DFT results

Measurements on MgWO4 (P2/c) find a band gap of 4.95 eV (77 K, excitation threshold of thermally stimulated luminescence). At the G0W0 and the Bethe-Salpeter equation, for the lowest exciton, which may be dark or indirect level, wolframite-type magnesium tungstate [P2/c, no. 13] (on the r2SCAN structure) shows a calculated optical gap of 4.33 eV.
When MnB4 (P21/c) is measured, a = 5.896, b = 5.367, c = 5.503 Å (monoclinic, P2_1/c setting, powder XRD, on the paper's own axes). At the DFT (LDA) level, manganese tetraboride [P21/c, no. 14] shows a lattice constant a of 5.344 Å, a lattice constant b of 5.292 Å, a lattice constant c of 5.380 Å and a cell angle β of 114.64 degrees.
When BaHgSe2 (Pmc21) is measured, the volume is 30.76 Å³/atom (153 K, diffraction). At the DFT (r2SCAN) level, BaHgSe2 [Pmc21] shows a volume of 32 Å³ per atom.
At the r2SCAN, corrected for spin-orbit coupling level, Sn2P2S6 [Pc] shows an energy of formation of -0.4 eV per atom.
Experimentally, Cr5Si3 (I4/mcm) has a volume of 12.18 Å³/atom (diffraction). At the r2SCANh level, W5Si3-type Cr5Si3 shows a volume of 13 Å³ per atom.
According to BLYP, brown phase BaNd2CuO5 (remark: 4f moments left out) has a spin moment of Cu of 0.54 μB.
At the HSEsol level, KInS2 [C2/c, no. 15] shows a lattice constant a of 10.965 Å, a lattice constant b of 10.963 Å, a lattice constant c of 14.985 Å and a cell angle β of 101.03 degrees.
As measured, ZrO2 (Fm-3m) has a band gap of 5.8 eV (cubic fluorite, indirect). According to hybrid DFT (HSE06), cubic zirconium dioxide [Fm-3m, no. 225] has a calculated band gap of 5.0 eV.
When UO2 (Fm-3m) is measured, the formation enthalpy is -270 kcal/mol (298 K). According to B3LYP, uraninite (urania) has an energy of formation of -4.0 eV per atom.
Measurements on LiOH (P4/nmm) find a volume of 9.08 Å³/atom (diffraction). According to HSEsol, LiOH [P4/nmm] has a volume of 9 Å³ per atom.
According to LAK, cuprous chromite [R-3m, no. 166] has a net moment of 0.8 μB per atom.
According to vdW-DF2, filled skutterudite PrFe4P12 has an isotropic shear modulus of 96.8 GPa, an isotropic Young's modulus of 226 GPa, an isotropic Poisson's ratio of 0.167, an elastic constant C11 of 245 GPa, an elastic constant C12 of 46.9 GPa and an elastic constant C13 of 46.9 GPa.
Experimentally, Nb2SnC (P63/mmc) has a = 3.24, c = 13.8 Å (MAX phase). At the r2SCAN0 level, niobium tin carbide MAX phase shows a lattice constant a of 3.246 Å and a lattice constant c of 13.654 Å.
Experimentally, FeTe2 (Pnnm) has a band gap of 0.35 eV (electrical transport). At the optB88-vdW level, frohbergite (iron ditelluride) shows a calculated band gap of 0.1 eV.
Measurements on ZrC (Fm-3m) find a shear modulus of 172 GPa (single crystal, 298 K), a Young's modulus of 402 GPa (nanoindentation), a Poisson's ratio of 0.19 (298 K), a C11 of 472 GPa (rock salt, single crystal) and a C12 of 98.7 GPa (cubic, single crystal, 298 K). At the optB88-vdW level, B1 zirconium carbide shows an isotropic shear modulus of 164 GPa, an isotropic Young's modulus of 396 GPa, an isotropic Poisson's ratio of 0.207, an elastic constant C11 of 468 GPa, an elastic constant C12 of 103 GPa and an elastic constant C13 of 103 GPa.
Measurements on WO3 (P21/c) find a band gap of 2.7 eV. At the r2SCAN0 level, monoclinic WO3 [P21/c] (on the r2SCAN structure) shows a calculated band gap of 3.9 eV.